Simulation summary

Calculations on the (010) facet of Cd2 Hg1 S5 Zn2 (Cm, No. 8) (slab thickness = 4.0 Å) with HSEsol yield a calculated Eg (direct) of 3.024 eV.
Calculations on the (100) surface of RbAu2AsS4 (I222) (9.3 Å film) with HSE06 yield a calculated Eg (direct) of 2.195 eV.
Calculations on the (010) facet of Se4 Sn5 (P21/c, No. 14) (slab thickness = 11.4 Å) with HSE06 yield a calculated Eg (direct) of 0.474 eV.
With r2SCAN, we obtain for the (010) facet of Ge1 Si5 (P2/c, No. 13) (d_slab = 10.9 Å, hydrogen termination) a calculated Eg (direct) of 1.398 eV.
With HSE12, we obtain for a (100) film of MgSnN2 (about 9 Å thick ({10-10} on the underlying hexagonal axes)) a calculated Eg (direct) of 1.554 eV.
Calculations on KBiTe2 (R-3m) with HSE06 yield a calculated Eg (direct) of 1.849 eV.
With PBEsol, we obtain for Sc5Ga2N7 (C2/m) a calculated Eg (direct) of 1.150 eV.
Calculations on the (100) facet of Cs2 H4 Pt1 (P42/mnm, No. 136) (slab thickness = 15.2 Å) with HSE12s yield a calculated Eg (direct) of 3.979 eV.
Experimentally, bulk Mg1 Te1 (F-43m) has a band gap of 3.67 eV (2 K). With r2SCAN, we obtain for the (010) facet of Mg1 Te1 (Pmmn, No. 59) (slab thickness = 21.0 Å) a calculated Eg (direct) of 3.030 eV.
With PBEsol, we obtain for a (001) film of Lu2ZrO5 (about 11 Å thick (on the ordered crystal's own axes), with Sc for the outermost Lu) a calculated Eg (direct) of 3.520 eV.
With HSE06, we obtain for the (010) facet of N2 Sc4 Se3 (C2/m, No. 12) (slab thickness = 5.5 Å) a calculated Eg (direct) of 1.493 eV.
With HISS+SOC, we obtain for the (110) facet of As2 Ba1 Mg1 Sr1 (Cmc21, No. 36) (slab thickness = 13.1 Å) a calculated Eg (direct) of 1.497 eV.
Calculations on Ge3 Si2 (I41/amd, No. 141) with r2SCAN yield a calculated Eg (direct) of 0.601 eV.
With HISS, we obtain for the (110) surface of MgCdSSe (P4/mmm) (16.3 Å film) a calculated Eg (direct) of 2.034 eV.
With HSEsol, we obtain for Hf2S3Se (P-3m1) a calculated Eg (direct) of 1.523 eV.
Experimentally, bulk Si (phase not stated) has a smallest direct gap of 3.4 eV (4 K). Calculations on the (110) surface of Si (P21/m) (9.7 Å film, hydrogen-capped) with HISS yield a calculated Eg (direct) of 2.381 eV.
With HSE06+D3(BJ), we obtain for a sheet of HfZr2S3Se3 (Cm) (1 layer) a calculated Eg (direct) of 1.625 eV.
Calculations on the (001) facet of Hg1 S2 Sn1 (P-1, No. 2) (slab thickness = 9.2 Å) with HSE06 yield a calculated Eg (direct) of 1.325 eV.
With HSE06, we obtain for the (010) facet of Al2 Cs2 P2 S1 (C2/m, No. 12) (slab thickness = 9.9 Å) a calculated Eg (direct) of 2.368 eV.
Calculations on the (100) facet of Ge2 S1 Te1 (P21/m, No. 11) (slab thickness = 11.5 Å) with HSEsol+SOC (remark: doubtful: the cells may differ in a second way, such as a distortion that only some of them made, so their differences needn't come from the stated change) yield a calculated Eg (direct) of 1.365 eV.
In experiments on bulk La1 O3 Sc1 (Pnma), the band gap is 6.0 eV (onset of optical conductivity). Calculations on the (001) facet of La1 O3 Sc1 (P21/m, No. 11) (slab thickness = 19.2 Å) with HISS+SOC yield a calculated Eg (direct) of 5.466 eV.
With r2SCAN+rVV10, we obtain for the (11-20) facet of Pb3 Se4 Sn2 Te1 (R3m, No. 160) (slab thickness = 4.3 Å) a calculated Eg (direct) of 1.496 eV.
Experiment gives bulk P1 Si1 (Cmc21) a band gap of 1.71 eV. With HSE06+D3, we obtain for an ultrathin sheet of P1 Si1 (R-3m, No. 166) (3 ML) a calculated Eg (direct) of 2.737 eV.
Calculations on the (010) facet of Al2 As2 In1 N1 (Cm, No. 8) (slab thickness = 3.7 Å) with HSE06 yield a calculated Eg (direct) of 2.633 eV.